Calculated properties

Compound & Symmetry & Theory & Remark & Result & experiment \\
\hline
Heusler Rh2MnSn & Fm-3m & DFT (r2SCAN) & - & crystal cohesive energy 4.92 eV per atom & - \\
portlandite (calcium hydroxide) & - & optB86b-vdW & - & enthalpy of formation -1.98 eV per atom & formation enthalpy -985.2 kJ/mol (portlandite, 298.15 K) \\
columbite manganese niobate & - & BLYP & of the electrons alone, at long wavelengths & refractive index n 2.59; birefringence δ 0.152 & - \\
RbFeMo2O8 (rubidium iron molybdate) & P-3m1 & DFT (PBE) & - & average volume per atom 18.6 Å³/atom & - \\
γ′-Fe4N & Pm-3m & revPBE & - & net magnetization 2.03 Bohr magnetons per atom & saturation moment per atom 1.74 μB (γ' perovskite-type, powder, 80 K, saturation magnetization) \\
thiospinel zinc thiochromite & - & r2SCANh & - & net magnetization 0.86 Bohr magnetons per atom & saturation moment per atom 0.8571 μB (single crystal, in a saturating field, 1.5 K, pulsed-field magnetisation) \\
zircon-type bismuth vanadate & - & HSEsol, Reuss's bound, as under hydrostatic pressure & - & bulk modulus 128 GPa & BiVO4 (C2/c): bulk modulus 150 GPa \\
fcc iridium & - & r2SCANh & - & isotropic modulus of rigidity 258 GPa; effective isotropic Young modulus Y 636 GPa; Poisson's ratio (polycrystalline average) 0.232; C11 672 GPa; C12 258 GPa; C13 258 GPa & shear modulus 217 GPa, Young's modulus 538 GPa (fcc), Poisson's ratio 0.26, C11 580 GPa (single crystal, 300 K), C12 249 GPa (fcc) \\
NbS2Cl2 & C2/m & vdW-DF2 & - & lattice constant a 6.468 Å; unit-cell edge length b 11.459 Å; lattice parameter c 6.902 Å; unit cell parameter beta 111.55 ° & a = 6.278, b = 11.091, c = 6.693 Å (crystal structure determination, on the paper's own axes) \\
C & Fd-3m & DFT (PBEsol) & - & maximum Gamma-point phonon wavenumber with the LO-TO correction 1306 cm-1 & zone-centre LO phonon 1330 cm⁻¹ (diamond) \\
Sr2CdGe2OS6 & P-421m & HSEsol & - & lattice constant a 9.574 Å; lattice parameter c 6.160 Å & a = 9.573 Å (tetragonal) \\
benitoite-type BaTiSi3O9 & - & rVV10 & - & isotropic modulus of rigidity 56.3 GPa; effective isotropic Young modulus Y 145 GPa; Poisson's ratio (polycrystalline average) 0.288; C11 183 GPa; C12 67.0 GPa; C13 80.5 GPa & - \\
BaV2O6·H2O & P2_12_12_1 & BEEF-vdW & - & bulk modulus 26 GPa & - \\
scheelite-type lead tungstate & I4_1/a & DFT (r2SCAN) & - & theoretical band-gap energy 3.65 eV & optical gap 4.2 eV (room-temperature reflectance maximum) \\
RbTi2(PO4)3 & R-3c & optB88-vdW & - & theoretical band-gap energy 2.77 eV & - \\
diamond cubic silicon & Fd-3m & DFT (r2SCAN) & - & average volume per atom 20.1 Å³/atom & volume 20.02 Å³/atom (298 K, diffraction) \\